compound & space group & case & functional & volume [Å³/atom] & measured \\
\hline
Ta$_5$NbRu$_6$ & C2/m & 2 GPa & PET-OMAD-S (machine-learned potential) & 15.4 & - \\
BaGa2ZrO6 & P4/mmm & - & r2SCAN & 11.3 & - \\
rock-salt RbF & - & - & LDA & 20.3 & volume 22.43 Å³/atom (diffraction) \\
Sr$_3$TiO$_5$ & I4/mcm & - & LDA+U & 14.3 & - \\
ZrSi$_2$N$_4$ & R3m & (0001) biaxial strain, ε = +3.6% & GFN1-xTB (tight binding) & 10.6 & - \\
B1 AlN & - & 10 GPa & PW91 & 8.2 & AlN (P63mc) at ambient pressure: volume 10.43 Å³/atom (diffraction) \\
LaCN$_2$Cl & P2$_1$/m & (001) biaxial strain, ε = +4.5% & PBEsol & 16.4 & unstrained LaCN2Cl (P21/m): volume 15.92 Å³/atom (diffraction) \\
Cu2NbN2Br & P-6m2 & - & PBEsol & 13.0 & - \\